Computed values

crystal & symmetry & system & experiment & method & remark & result \\
\hline
Ta$_{3}$Mo$_{3}$C$_{4}$Si$_{2}$ & P$\bar{3}$m1 & vanadium on the Mo site (3-fold site), 16.7% V-doped & - & DFT-PBEsol & - & density of states within about 0.4 eV of the Fermi energy 0.567 states/eV per atom \\
yttrium niobate(001) & P2/c & 5.3 Å thick & bulk YNbO4 (C2/c): optical gap 4.4 eV (luminescence excitation spectrum) & HSE06@PBE & - & theoretical electronic band gap 6.08 eV \\
B1 sodium iodide(110) & - & 9.0 Å thick & bulk NaI (Fm-3m): band gap 5.9 eV (at an uncertain temperature) & HSEsol & - & theoretical electronic band gap 4.25 eV \\
PtNiSi$_{2}$(010) & Pmc2$_{1}$ & 5.8 Å thick & - & r2SCAN+SOC & - & vacuum work function 4.78 eV \\
CsKF$_{2}$ & P4/mmm & Tl$_{Cs}$, 1-in-8 replacement & - & DFT (LDA) & - & theoretical largest energy gap near the Fermi level 4.224 eV; theoretical energy of the lowest unoccupied state relative to the highest occupied state 4.224 eV \\
nickel disilicide(111) & Fm$\bar{3}$m & 12.5 Å thick & - & DFT (LDA) & - & density of states within about 0.2 eV of the Fermi energy 0.319 states/eV per atom \\
LaPd$_{2}$Sb$_{2}$ & P4/nmm & Li$_{Pd}$ (4-fold site), 25% Li-doped & - & DFT-PBEsol & doubtful: the average over energy may be far from the value at the Fermi level itself, and can even change the other way & density of states within about 0.4 eV of the Fermi energy 0.368 states/eV per atom \\
InCu$_{3}$O$_{2}$ & R$\bar{3}$m & - & - & MACE-MPA-0 (machine-learned potential) & - & second-order elastic constant C$_{11}$ 59.40 GPa; second-order elastic constant C$_{12}$ 50.10 GPa; second-order elastic constant C$_{13}$ 29.69 GPa; second-order elastic constant C$_{33}$ 43.21 GPa; second-order elastic constant C$_{44}$ -4.95 GPa \\
Hf$_{2}$ZrCN$_{2}$(10$\bar{1}$0) & P$\bar{3}$m1 & 11.3 Å thick & - & DFT-PBE & - & average nearest-neighbor distance ⟨d$_{NN}$⟩ 2.180 angstrom; film thickness (nucleus to nucleus) 9.923 angstrom; minimum nearest-neighbour distance 2.026 angstrom \\
cadmium selenide & - & slab model of the (110) surface, ~13 Å thick, outermost Se replaced by S & - & DFT-PBE & - & ionization potential 5.75 eV \\
Hg$_{3}$S$_{2}$Se(010) & Cm & 6.3 Å thick & - & PET-MAD-S 1.6 (machine-learned potential) & - & surface energy per unit area 0.25 J m⁻² \\
B1 scandium mononitride(001) & - & 11.2 Å thick & - & DFT-r2SCAN & - & EA 3.34 eV \\
LiNbO3-type lithium tantalate(11$\bar{2}$0) & - & 5.1 Å thick & bulk LiTaO3 (R3c): band gap 4.7 eV & DFT-PBE & - & theoretical electronic band gap 3.92 eV \\
Al$_{3}$PAs$_{2}$(100) & I$\bar{4}$m2 & 8.0 Å thick & - & PET-OMAD-S (machine-learned potential) & - & surface energy per unit area 0.84 J m⁻² \\
YScIn$_{2}$O$_{6}$ & R3 & - & - & SevenNet-0 (machine-learned potential) & - & atomic volume 13.4 Å^3/atom \\
CdI2-type magnesium iodide & - & neutral Mg$_{I}$, 27-site supercell & - & r2SCANh & doubtful & total magnetic moment per cell 1 μ_B \\
LaSiGeTaO$_{8}$(100) & I$\bar{4}$m2 & 6.9 Å thick & - & DFT-PBE & - & EA 4.03 eV \\
molybdenum phosphide(10$\bar{1}$0) & P6$_{3}$/mmc & 14.0 Å thick & - & DFT-PBE & - & surface energy per unit area 1.39 J m⁻² \\
ScInN$_{2}$ & C2/m & - & - & PET-MAD-S 1.6+D3(BJ) (machine-learned potential) & - & G$_{H}$ 125.2 GPa; Young's modulus (Voigt–Reuss–Hill average) 310.5 GPa \\
fluorite-type AuGa$_{2}$ & - & - & volume 18.57 Å³/atom (diffraction) & PET-OMAD-S (machine-learned potential) & - & atomic volume 18.7 Å^3/atom \\
In2Al3As5 & C2 & neutral As vacancy (site 3 of 3), 40-atom cell, from the pure elements & - & DFT-PBE & - & formation energy E$_{f}$ 3.53 eV \\
AlGaIn2O6 & R3, No. 146 & - & - & DFT-PBEsol & - & atomic volume 10.6 Å^3/atom \\
In$_{2}$Al$_{2}$As$_{3}$N & P3m1 & - & - & DFT-PBEsol & - & ρ 4.930 g cm⁻³; average nearest-neighbor distance ⟨d$_{NN}$⟩ 2.311 angstrom; a-axis lattice constant 3.954 angstrom; unit-cell parameter c 25.99 angstrom; mean bond length at the N site for 4-fold coordination 2.213 angstrom; mean bond length at the As site for 4-fold coordination 2.511 angstrom \\
CaBe$_{2}$Ge$_{2}$ & P4/nmm & neutral Be$_{Ge}$ (4-fold site), 30-atom supercell, referenced to the pure elements & - & optB88-vdW & doubtful: it includes the strain energy of another functional's geometry & formation energy E$_{f}$ 0.54 eV \\
galena (lead(II) sulfide) & - & (110) surface plane, 12.5 Å thick & bulk PbS (rocksalt, Fm-3m): smallest direct gap 0.41 eV (300 K, direct) & HSE06@PBE & - & theoretical minimum direct energy gap 1.556 eV \\
rhombohedral antimony triiodide & - & - & - & DFT (LDA) & doubtful & electron effective mass m* 0.45 m_e \\
tetragonal zircon BVO(110) & I4$_{1}$/amd & 7.7 Å thick & - & DFT-r2SCAN & - & theoretical minimum direct energy gap 2.424 eV \\
Zn$_{5}$S$_{3}$SeTe & Imm2 & - & - & Stillinger-Weber (force field) & - & atomic volume 22.3 Å^3/atom \\
GeSi$_{3}$C$_{3}$Sn & Pm & B$_{C}$ (site 1 of 6), 16.7% B-doped & - & PBE+D3 & - & density of states within about 0.4 eV of the Fermi energy 0.072 states/eV per atom \\
Ga$_{2}$SeS & P$\bar{6}$m2 & neutral v$_{Se}$, 32-atom supercell, referenced to the pure elements & - & PET-OMat-S (machine-learned potential) & doubtful: it includes the strain energy of another functional's geometry & formation energy E$_{f}$ 2.31 eV \\
sinoite (disilicon dinitride oxide) & - & (010) surface plane, 5.5 Å thick & - & PBEsol+D3(BJ) & - & ionization potential 6.38 eV \\
NaLiN$_{2}$O$_{6}$ & R$\bar{3}$ & - & - & DFT-PBEsol & - & electron effective mass m* 3.01 m_e \\